First-principles data

When chlorine substituting for selenium (next to 3 Cd and 1 Zn) in ordered Cd₀.₇₅Zn₀.₂₅Se₀.₅Te₀.₅ in Pm (1 out of 8) is calculated with SevenNet-0 (machine-learned potential), the ΔE_sub is -0.35 eV.
We ran HSE on a 2D form of rhombohedral CrCl₃ in R3̄ (1-layer) and found that its computed bandgap energy is 3.81 eV. Measurements on CrCl3 (2D monolayer of edge-sharing CrCl6 octahedra, R-3) find a band gap of 2.68 eV (monolayer, film, 4.3 K, scanning tunnelling spectroscopy).
We ran HSE on ordered IrRhZnAl₀.₅In₀.₅ in P4̄2m and found that its computed bandgap energy is 0.00 eV.
We ran HSE on germanium substituting for antimony (site 2 of 2) in ScY₅Sb₆ in C2/m (1 out of 18) and found that its density of states within about 0.4 eV of the Fermi energy is 0.128 states/eV per atom.
We ran GGA-PBEsol on Hf₃Nb₃GeSi₂ in P6̄2m and found that its computed bandgap energy is 0.00 eV.
We ran GGA-PBEsol on the (101) surface plane of AlCr₄Nb₅ in P4/mmm (d_slab = 12.2 Å) and found that its net magnetic moment μ is 0.19 μB/atom.
When Mg2Cd3Se2Te3 in Imm2 is calculated with HISS, the computed minimum direct band gap is 2.225 eV.
When CsHF₂ in C2/m is calculated with RS-DDH, the computed bandgap energy is 11.30 eV.